Simulation summary

formula; symmetry; functional; remark; net magnetization [μB per atom]; measured
PON; R3m, no. 160; GGA-PBE; -; 0.00; -
ScMnBe4; F-43m, no. 216; r²SCAN; -; 0.33; -
Sr2Mn5As4F2; P-4m2, no. 115; r²SCAN; the magnetic order is undecided; 0.38; -
Ar3Rb2K4Te3; I4/mmm, no. 139; r²SCAN; -; 0.00; -
CdMoTeO6; P-421m, no. 113; GGA-PBE; -; 0.00; -
Li4Ag2In; Cmmm; GGA-PBEsol; -; 0.00; -
CrSbO4; Cmmm, no. 65; r2SCAN+U+rVV10; -; 0.00; -
BeSO4; Pc, no. 7; PBE0; -; 0.00; -
KFePO4; Pmn21, no. 31; r2SCAN+U+rVV10; -; 0.00; -
NaMnRuBr6; P312; r2SCAN+U+rVV10; -; 0.00; -
Sr2NiRhO6; Fm-3m, no. 225; r2SCAN+U; -; 0.00; -
cubic CuCr2O4; -; GGA-PBE; -; 0.29; CuCr2O4 (spinel): saturation moment per atom 0.0729 μB
LiNiO2; Cc, no. 9; r²SCAN; the magnetic order is undecided; 0.25; -
CrSiO3(OH); Pm, no. 6; r2SCAN+U; -; 0.00; -
CaCO3-IIIb; P-1; r²SCAN; -; 0.00; -
Li2CaGeO4; I-42m, no. 121; r2SCAN+rVV10; -; 0.00; -
ZnBeB2O5; P-1; r2SCAN+rVV10; -; 0.00; -
BaSrZr2O3N2; P4/nmm, no. 129; GGA-PBEsol; -; 0.00; -
Mg7Zr2S11; Immm, no. 71; GGA-PBEsol; -; 0.00; -
double perovskite NaLa2TaO6; -; r2SCAN+rVV10; -; 0.00; -
scheelite-type CaZnF4; -; HSE; -; 0.00; -
1T-VTe2; P-3m1; GGA-PBEsol; -; 0.00; -
LuRuO4; P2/c, no. 13; r²SCAN; -; 0.00; -
NaGeCl3; Pnma, no. 62; r2SCAN+rVV10; -; 0.00; -
Fe8Sn; R-3, no. 148; r²SCAN; -; 2.32; -
tetrataenite (FeNi); -; r²SCAN; -; 1.76; Fe0.5Ni0.5 (alloy, Fm-3m): saturation moment per atom 1.69 μB (experimental value quoted from Swartzendruber et al.)
RbRhTe3; P63/mmc; r2SCAN+rVV10; -; 0.12; -
LiTlCd2O4; Cm, no. 8; r²SCAN; -; 0.00; -
Sr2AuP2; P63/mmc; GGA-PBE; -; 0.00; -
Rb2LiCrI6; P-3m1, no. 164; r²SCAN; -; 0.00; -
NaEuPO4; Ama2, no. 40; r²SCAN; the magnetic order is undecided; 1.00; -
UOF2; Cmcm, no. 63; r²SCAN; the magnetic order is undecided; 0.50; -